Computed values

Crystal & Symmetry & System & observed & Functional & Calculated minimum direct band gap [eV] \\
\hline
BaIn2O4 & P21/c & on the r2SCAN structure & band gap 2.8 eV (monoclinic, powder, diffuse reflectance) & G0W0 from PBE & 2.80 \\
KInS₂ & C2/c & - & - & B3LYP & 3.28 \\
Mn₂ZnAs₂ & P3̄m1 & structure relaxed at the r²SCAN level & - & G0W0 from HSE06 & 1.36 \\
russellite Bi₂WO₆ & - & - & - & HSE06+D3 & 3.33 \\